Calculated properties

formula, space group, system, functional, remark, result, measured
cubic Cs₂HfBr₆, -, constrained to the Cs₂PoBr₆ lattice, HSE06, -, computed lowest direct band-gap energy E_dir 4.397 eV, -
indium vanadium oxide InVO₄, I4₁/a, -, r2SCAN, -, V/N 11.0 Å3/atom, InVO4 (Cmcm): volume 13.53 Å³/atom (diffraction)
intermetallic CoPd₄In₅, P4/mmm, -, PBEsol+SOC, -, average DOS within approximately ±0.2 eV of the Fermi level 0.404 states/eV per atom; highest spin moment of any atom 0.648 Bohr magnetons; max. abs. orbital moment on a single atom 0.052 Bohr magnetons, -
calcium telluride CaTe, Pm3̄m, -, SevenNet-l3i5 (machine-learned potential), -, V/N 30.3 Å3/atom, CaTe (Fm-3m): volume 31.93 Å³/atom (diffraction)
hafnium manganese arsenide HfMn₂As₂, I4/mmm, -, LDA, -, V/N 14.3 Å3/atom, -
Os4FeGa5, P4/mmm, -, PBEsol, -, formation energy per atom 0.04 eV atom⁻¹, -
LiAg2TlSe2, P-3m1, -, PBEsol, doubtful: the cell is unstable against strain in DFT, elastic stiffness c11 74.14 GPa; elastic stiffness c12 51.57 GPa; elastic stiffness c13 29.59 GPa; elastic stiffness c33 46.29 GPa; elastic stiffness c44 5.85 GPa, -
C₅H₁₀N₂NiO₈, P1̄, at p = 2 GPa, r2SCAN+rVV10, without LO-TO splitting, top zone-centre optical mode 3574 cm-1, -
RbKMgSnTe4, P4222, -, PBE0, -, computed electronic band gap 1.78 eV, -
tin cadmium sulfide Sn₂CdS₃, Cmmm, atomic ordering with Cmmm symmetry, MACE-MPA-0 (machine-learned potential), -, formation energy per atom -0.42 eV atom⁻¹, -
K2O, R-3m, -, PBEsol, doubtful, average ε_∞ 3.490; n_∞ (orientational average) 1.868, -
CaZrSO₆, P312, -, PET-OMat-S (machine-learned potential), -, G_Hill 48.68 GPa; polycrystalline Young's modulus (Hill) 126.7 GPa; elastic stiffness c11 248.5 GPa; elastic stiffness c12 135.2 GPa; elastic stiffness c13 45.20 GPa; elastic stiffness c33 119.5 GPa, -
YAl₂B₅N₈, P3m1, -, r2SCAN+D3(BJ), -, formation energy per atom -0.37 eV atom⁻¹, -
intermetallic ZrRhAl₅, P4/mmm, -, SevenNet-l3i5 (machine-learned potential), -, V/N 17.4 Å3/atom, -
intermetallic YRu₃AlSn, P6₃/mmc, biaxially strained by +2.4% in the (0001) plane, r2SCAN, -, V/N 18.7 Å3/atom, -
silver zinc aluminum selenide AgZnAlSe₃, Cc, -, GAM, -, harmonic mean of the directional hole effective masses 0.986 m₀, -
Ga₆AlN₂As₅, Cm, -, r2SCAN, -, a-axis length 12.42 angstrom; unit cell dimension b 3.802 angstrom; cell parameter along the c axis 11.25 angstrom; ρ 5.321 g/cc; avg. NN distance r_NN 2.220 angstrom; β (conventional cell) 94.94 degrees, -
NdOI, P4/nmm, -, r2SCAN+D3(BJ), doubtful: the cell isn't fully relaxed, highest spin moment of any atom 2.676 Bohr magnetons, -
iron aluminum silicide Fe₉Al₂Si, P3̄m1, -, r2SCAN, -, magnetic moment per atom 1.80 μ_B/atom, -
thallium manganese fluoride Tl₂MnF₅, P4/mmm, -, HSE06, -, highest spin moment of any atom 3.765 Bohr magnetons, -
magnesium lanthanum arsenide Mg₂LaAs₂, P3̄m1, biaxially strained by +1.5% in the (0001) plane, r2SCAN, -, V/N 24.5 Å3/atom, -
TaCo3, P63/mmc, -, PET-OMat-S (machine-learned potential), -, total energy with respect to the R3̄m structure 1.10 meV/atom, -
Ca4Rh2Au2CN, I4/mmm, -, PBEsol, without LO-TO splitting, top zone-centre optical mode 931 cm-1, -
NbWSe₂Te₂, P3m1, "+1% biaxial strain in (0001), no Poisson relaxation", vdW-DF-cx, -, computed electronic band gap 0.00 eV, -